First-principles data

- Cs2PbSe2O8 (R-3m): r2SCAN (remark: doubtful: two programs disagree under PBEsol) electron effective mass 0.62 mₑ
- Al3GaP2As2 (No. 38), [100] axis strained uniaxially by -1.6%: r2SCAN+D3(BJ) strain-induced change in total energy 2.297 meV per atom, σ (uniaxial, tension positive) -2.169 GPa
- AlB2N3 (P3m1), +2% biaxial strain in the (11-20) plane, other dimensions held: TASK calculated bandgap energy 4.16 eV
- zinc blende BeO, +1% (110) biaxial strain: AM05 calculated smallest direct gap 7.332 eV; vs observed: unstrained BeO (wurtzite, P63mc): band gap = 10.6 eV
- Hg3Sb2Br2 (No. 2): MS0 (remark: doubtful: it includes the strain energy of another functional's geometry) formation energy from the elements -0.28 eV per atom
- TaNbSi2As2 (No. 99): r2SCAN mean density of states in a window of roughly ±0.2 eV centred on E_F 0.215 states/eV per atom, directionally averaged bare plasma frequency 2.281 eV, intraband plasma energy for polarisation parallel to the basal plane 2.255 eV, Drude ħω_p (c-axis component) 2.334 eV, direction-averaged ρλ 43.28 10⁻¹⁶ Ω m², product of resistivity and electron mean free path in the ab plane 42.46 10⁻¹⁶ Ω m²
- ScZnAlO4 (No. 74): r2SCAN formation energy from the elements -2.99 eV per atom
- HfFe5 (F-43m), at 7.5 GPa: PET-OMat-S (machine-learned potential) frequency of the lowest Γ-point optical mode (negative values denote imaginary frequencies) 163.2 cm-1